DFT results

Compound	Space group	Theory	Remark	Highest phonon wavenumber at q = 0 (without LO–TO splitting) [1/cm]	expt.
ZrGeO4	I-4m2	PBE	without LO-TO splitting	691	ZrGeO4 (I41/a): highest zone-centre phonon = 802 cm⁻¹ (powder, Raman spectroscopy)